First-principles data

With r²SCAN+U, we obtain for Cd2FeIrO6 (P2_1/c, no. 14) a mean atomic volume of 11.2 A^3/atom. Calculations on K2RaNb2O7 (I4/mmm, no. 139) with r²SCAN yield a mean atomic volume of 15.0 A^3/atom. With r²SCAN, we obtain for Au3AlBi2 (Pm, no. 6) a mean atomic volume of 22.1 A^3/atom. With r²SCAN, we obtain for Ti5N3H2 (R-3m) a mean atomic volume of 9.4 A^3/atom. With r²SCAN, we obtain for LaIrAs (P63/mmc) a mean atomic volume of 22.2 A^3/atom. Calculations on RbYCdCl6 (P-31c, no. 163) with r²SCAN+rVV10 yield a mean atomic volume of 31.5 A^3/atom. With r²SCAN, we obtain for Ba5P (P4/mmm) a mean atomic volume of 52.9 A^3/atom. Experiment gives YCuS2 (Pnma) a volume of 21.06 Å³/atom (diffraction). Calculations on YCuS2 (R-3m, no. 166) with r²SCAN+rVV10 yield a mean atomic volume of 25.1 A^3/atom.